Simulation summary

[HISS] hexagonal Ti4InGeN2 in P-6m2, hexagonal: theoretical band gap Eg = 0.0 eV
[SevenNet-0 (machine-learned potential)] CrB-type calcium monosilicide, [100] axis strained uniaxially by -1%: volume = 24 Å^3/atom [expt.: unstrained CaSi (Cmcm): volume 24.22 Å³/atom (diffraction)]
[PET-OMAD-S (machine-learned potential)] L12 TaRh3 in Pm-3m, cubic, [001] axis strained uniaxially by +2.4% (remark: without LO-TO splitting): ω_max(Γ) = 222 cm-1
[DFT (r2SCAN)] Zr4TiAg in P4/mmm: ρ × λ parallel to the c axis = 34.05 10⁻¹⁶ Ω m²